Calculated properties

Formula	Symmetry	Functional	V/N [Å³/atom]	measured
K3BiO4	P-1	PBE	20.1	volume = 18.71 Å³/atom (diffraction)
K2Ca2CuO2(CO3)2	Ccce, #68	r²SCAN	12.4	-
Ba3Pb4Te5Se2	R-3m, #166	r2SCAN+rVV10	36.0	-
Mn3Nb6O11	P-3m1	r2SCAN+U	12.3	-
BaSr2As2	Pnma, #62	r²SCAN	38.8	-
LiSiB6	Immm, #71	PBE	9.2	-
Fe2OBr	P4/mmm, #123	r2SCAN+rVV10	15.8	-
Lu2ZnHfO6	Ibca, #73	r2SCANh	12.9	-
Cs6PdPt2	P-62m, #189	PBE	43.1	-
mawsonite Cu6Fe2SnS8	-	PBE	18.2	volume = 18.22 Å³/atom (diffraction)
cubic perovskite CsMnF3	-	r²SCAN	16.2	-
K3O(NO2)	Pmm2	r2SCAN+rVV10	19.3	K3O(NO2) (I4cm): volume = 19.74 Å³/atom (diffraction)
TiF3	P63/mcm, #193	r2SCAN+rVV10	12.9	TiF3 (R-3c): volume = 14.53 Å³/atom (diffraction)
KMnSi2O6	C2/c, #15	r2SCAN+U	11.3	-
MgHfNi2P2	P21/m	r²SCAN	13.6	-
IrPSe	Pbca, #61	HSE06+D3	16.0	-
Ta3SI6Br	P3m1, #156	r2SCAN+rVV10	30.0	-
SrGa2Se4	I422	r2SCAN+rVV10	26.4	-
Mg2ScRuO6	P-1, #2	r²SCAN	10.9	-
Li4CuAlS4	P21, #4	PBE	16.5	-
Dy2S3	R-3	r²SCAN	26.3	Dy2S3 (Pnma): volume = 21.38 Å³/atom (diffraction)
SnBr2	I41/amd, #141	r2SCAN+rVV10	34.6	-
CrVMo2O6	P1, #1	r2SCAN+U	11.0	-
NaRuO2	C2/m, #12	r2SCAN+rVV10	10.6	NaRuO2 (R-3m): volume = 10.84 Å³/atom (diffraction)
natalyite (NaVSi2O6)	-	r2SCAN+U	10.7	volume = 10.67 Å³/atom (296 K, diffraction)
Ba2LuCuO4	P4/mmm, #123	r²SCAN	18.4	-
Li2BaPbF6	Fm-3m, #225	HSE06	12.3	-
AgCuO2	P63/mmc, #194	r²SCAN	11.7	AgCuO2 (R-3m): volume = 12.39 Å³/atom (diffraction)
inverse perovskite Ti3InC	-	PBEsol	14.8	-
Co2S3	C2/m	r²SCAN	15.2	-
GeO	P4/nmm	HSE06	14.3	-
Y(OH)F2·H2O	Pbcm	r2SCAN+rVV10	9.6	-